Computed values

We ran r2SCAN on Zr2BeN (Cmcm) and found that its average volume per atom is 14.0 Å^3/atom. When MgThSnBr8 (I-4) is calculated with optB86b-vdW, the average volume per atom is 31.4 Å^3/atom. When LiFeMoI6 (P312) is calculated with r²SCAN+U+rVV10, the average volume per atom is 33.1 Å^3/atom. When TiSiO4 (I-4) is calculated with r2SCAN, the average volume per atom is 19.9 Å^3/atom. We ran r2SCAN on SrAgGe (P-6m2) and found that its average volume per atom is 24.9 Å^3/atom. When CuMoI4 (Pmc2_1) is calculated with r²SCAN+rVV10, the average volume per atom is 32.4 Å^3/atom. We ran r²SCAN+U on K2CoTiO4 (C2/m) and found that its average volume per atom is 12.5 Å^3/atom. When CsInTe2 (I4/mcm) is calculated with PBE, the average volume per atom is 41.9 Å^3/atom. When CsInTe2 (C2/c) is measured, the volume is 42.56 Å³/atom (293 K, diffraction). When Mn2Pt (Pnma) is calculated with r2SCAN, the average volume per atom is 14.8 Å^3/atom. We ran r2SCAN on LiLaMn2O6 (R32) and found that its average volume per atom is 10.3 Å^3/atom. When K2Cr3Mo3Se6 (P-6) is calculated with r2SCAN, the average volume per atom is 22.3 Å^3/atom. When EuIrCu (Imma) is calculated with r2SCAN, the average volume per atom is 17.7 Å^3/atom. We ran HSEsol on KAg2I3 (P2_1/m) and found that its average volume per atom is 39.1 Å^3/atom. When PbMnO(BO3) (Pnma) is calculated with r²SCAN+U, the average volume per atom is 12.5 Å^3/atom. Experimentally, it has a volume of 12.30 Å³/atom (299 K, diffraction). When LaOsBH (P4/nmm) is calculated with r2SCAN, the average volume per atom is 16.0 Å^3/atom. When Ca2CrReO6 (P2_1/c) is calculated with r²SCAN+U, the average volume per atom is 11.2 Å^3/atom. We ran r²SCAN+rVV10 on Mg(OH)2·3H2O (Cc) and found that its average volume per atom is 7.1 Å^3/atom. We ran PBE on LiB2H7 (Fdd2) and found that its average volume per atom is 12.4 Å^3/atom. We ran r²SCAN+U on KFe7O11 (R-3m) and found that its average volume per atom is 11.3 Å^3/atom. When La2MnGaO6 (P2_1/c) is calculated with r²SCAN+U, the average volume per atom is 12.0 Å^3/atom. When CuMnO2 (P4_2/mmc) is calculated with r²SCAN+U, the average volume per atom is 12.0 Å^3/atom. In the lab, CuMnO2 (C2/m) shows a volume of 11.38 Å³/atom (diffraction). We ran r2SCAN on Mo3Se2I2 (P1) (no spin) and found that its average volume per atom is 25.1 Å^3/atom. We ran r²SCAN+rVV10 on Na2ZnSiS4 (I-4) and found that its average volume per atom is 21.6 Å^3/atom. When Cr5F12 (C2/m) is calculated with r²SCAN+U, the average volume per atom is 14.7 Å^3/atom. We ran r2SCAN on Zr2Cu3Al (P6_3/mmc) and found that its average volume per atom is 15.7 Å^3/atom. We ran r²SCAN+rVV10 on Cs2Pt (Pnma) and found that its average volume per atom is 37.7 Å^3/atom. We ran r2SCAN on NbP2O7 (P-1) and found that its average volume per atom is 14.9 Å^3/atom. In experiments on NbP2O7 (Pa-3), the volume is 13.20 Å³/atom (diffraction). We ran r2SCAN on La2Co2I (P6_3/mmc) and found that its average volume per atom is 26.5 Å^3/atom. We ran r²SCAN+U on V2O5 (C2/m) and found that its average volume per atom is 13.5 Å^3/atom. In the lab, V2O5 (Pmmn) shows a volume of 12.65 Å³/atom (diffraction). When LiBH4 (P4_2/nmc) is calculated with r²SCAN+D4, the average volume per atom is 7.5 Å^3/atom. When Li2VTeO6 (P1) is calculated with r²SCAN+U, the average volume per atom is 10.7 Å^3/atom. We ran PBE on NbGa5 (I4/mmm) and found that its average volume per atom is 17.2 Å^3/atom.